Computed values

potassium hexafluoroarsenate [F$\bar{4}$3m] by PBE0 → atomic volume 18.6 Å3/atom; vs experimental value: KAsF6 (R-3): volume = 14.17 Å³/atom (291 K, diffraction)
Fe$_3$Ge$_2$Sb [P6/mmm] by r2SCAN → atomic volume 15.6 Å3/atom
EuMg$_2$Sb$_2$ [P$\bar{3}$m1] by r2SCAN → atomic volume 29.5 Å3/atom; vs experimental value: volume = 29.49 Å³/atom (diffraction)
Nd$_4$O$_5$(O$_2$)$_2$ [C2/m] by r2SCAN+rVV10 → atomic volume 14.7 Å3/atom
TiTaNi [Fddd] by PBE → atomic volume 15.3 Å3/atom
YAlF$_6$ [Fm$\bar{3}$m] by r2SCAN → atomic volume 15.7 Å3/atom
Al$_2$SnO$_4$ [Ama2] by r2SCAN+rVV10 → atomic volume 13.8 Å3/atom
Li$_5$YS$_4$ [R3m] by r2SCAN → atomic volume 18.3 Å3/atom
CrTeBr [Pmmn] by r2SCAN+rVV10 → atomic volume 26.4 Å3/atom
Ag$_2$FeO$_3$ [C2] by r2SCAN → atomic volume 12.8 Å3/atom
SmPtP [P$\bar{6}$m2] by r2SCAN → atomic volume 19.8 Å3/atom
MnPtF$_6$ [Fm$\bar{3}$m] by r2SCAN+U → atomic volume 16.0 Å3/atom; vs experimental value: MnPtF6 (R-3): volume = 13.30 Å³/atom (diffraction)